Calculated properties

At the MACE-MPA-0 (machine-learned potential) level, orthorhombic ZnGaAlO$_4$ [Imma, No. 74] shows a heat of formation of -2.3 eV/atom.
When InTe (I4/mcm) is measured, the formation enthalpy is -71.2 kJ/mol (298.15 K, direct synthesis in a calorimetric bomb). According to SevenNet-0 (machine-learned potential), tetragonal InTe [I4/mcm, No. 140] has a heat of formation of -0.3 eV/atom.